According to HSE06+D3(BJ), ZnSnO3 in R32 has a theoretical smallest direct gap of 3.009 eV. As measured, ZnSnO3 (R-3) has a band gap of 3.7 eV (powder, optical absorption).
At the r²SCAN0 level, NaLaTi2O6 in P4/mmm (on the lattice of NaLaZr2O6) shows a theoretical smallest direct gap of 4.246 eV.
According to HSE06, GeSiO4 in #5 (+2% biaxial strain in the (010) plane) has a theoretical smallest direct gap of 5.562 eV.
At the PBE0@PBE level, HfSnSi2O8 in I-4m2 (-1% biaxial strain in the (001) plane) shows a theoretical smallest direct gap of 5.663 eV.
According to GLLB-SC, YAgTe2 in #113 (+2% uniaxial strain along [110]) has a theoretical smallest direct gap of 1.545 eV.
At the LDA level, Sn3GeS4Se4 in P-3m1 (remark: doubtful: the gap is so narrow that the bands may be crossed or inverted) shows a theoretical smallest direct gap of 0.344 eV.
According to PBE, SnSi4C5 in I-4m2 (+1.5% biaxial strain in the (100) plane) has a theoretical smallest direct gap of 1.140 eV.
According to PBEsol, ilmenite-type KSbO3 has a theoretical smallest direct gap of 3.026 eV.
At the HSE06 level, a sheet of In3SbTe6 (on the lattice of Bi3SbTe6) shows a theoretical smallest direct gap of 1.224 eV.
According to HSE06@PBE, CdTeMoO6 in #113 has a theoretical smallest direct gap of 4.759 eV. When it is measured, the band gap is 3.59 eV (tetragonal).
According to HSE06@PBE, ZrCl4 in #13 (+2.25% shear strain between [010] and [001]) has a theoretical smallest direct gap of 5.194 eV.
At the PBE0@PBE level, In2AlP2Sb in #44 (+2% uniaxial strain along [001], other dimensions held) shows a theoretical smallest direct gap of 1.441 eV.
At the HSE06@PBE level, α-SnCN2H5I3 in Amm2 (+3% uniaxial strain along [010]) shows a theoretical smallest direct gap of 1.268 eV.
At the HSE06@PBE level, Al3PAs2 in #156 (+1.5% biaxial strain in the (11-20) plane, other dimensions held) shows a theoretical smallest direct gap of 2.489 eV.
At the HSE06 level, cubic CaTiO3 shows a theoretical smallest direct gap of 3.767 eV. Measurements on CaTiO3 (orthorhombic perovskite, Pnma) find a smallest direct gap of 3.5 eV (Gamma-Gamma, approximate).
At the HSE06 level, Hf2ZrTiO8 in #35 (-3% uniaxial strain along [100], other dimensions held) shows a theoretical smallest direct gap of 4.264 eV.
At the LDA level, scheelite-type ZrGeO4 shows a theoretical smallest direct gap of 3.885 eV.
At the HSE06@PBE level, CdHgZnS3 in P3m1 (+6.75% shear strain between [1-100] and [11-20]) shows a theoretical smallest direct gap of 1.385 eV.
At the WC level, Pb2ZrTiO6 in #44 (+1.5% shear strain between [010] and [001]) shows a theoretical smallest direct gap of 2.660 eV.
According to SCAN, Mg3CdZn4O8 in #6 (+2% uniaxial strain along [001]) has a theoretical smallest direct gap of 1.276 eV.
At the HSEsol level, GaAlSb2 in #115 shows a theoretical smallest direct gap of 1.363 eV.
According to PBE, AlBNP in #156 (+2% biaxial strain in the (0001) plane) has a theoretical smallest direct gap of 1.206 eV.
At the PBE level, InGaAl2N4 in P3m1 (+3% uniaxial strain along [0001]) shows a theoretical smallest direct gap of 0.872 eV.
According to HSE06@PBE, SbI3 in #173 has a theoretical smallest direct gap of 2.527 eV. Measurements on SbI3 (R-3) find a band gap of 2.3 eV.
At the optB88-vdW level, MoSeTe in #160 shows a theoretical smallest direct gap of 1.207 eV.
At the PBEsol level, CaF2 in #62 shows a theoretical smallest direct gap of 7.708 eV. Measurements on CaF2 (Fm-3m) find a smallest direct gap of 12.1 eV (far-UV reflectance).
At the r2SCAN level, CdO in #136 (remark: doubtful: the gap is so narrow that the bands may be crossed or inverted) shows a theoretical smallest direct gap of 0.136 eV. In the lab, CdO (Fm-3m) shows a smallest direct gap of 2.3 eV (approximate).
At the PBE level, Sc2S3 in #12 (-1% uniaxial strain along [010]) shows a theoretical smallest direct gap of 1.565 eV. As measured, unstrained Sc2S3 (Fddd) has a band gap of 2.8 eV.
According to HSE06@PBE, Mg2GeSiO6 in R3 has a theoretical smallest direct gap of 6.807 eV.
According to PBE, MgZn3S4 in #8 has a theoretical smallest direct gap of 2.257 eV. Measurements on Zn0.75Mg0.25S (alloy, P63mc) find a band gap of 3.95 eV (film, 300 K, optical transmission).
According to RPBE, In5PS4Cl2 in Amm2 has a theoretical smallest direct gap of 1.099 eV.
According to r2SCAN, Ge7Si in #156 (-0.5% biaxial strain in the (0001) plane) has a theoretical smallest direct gap of 0.223 eV.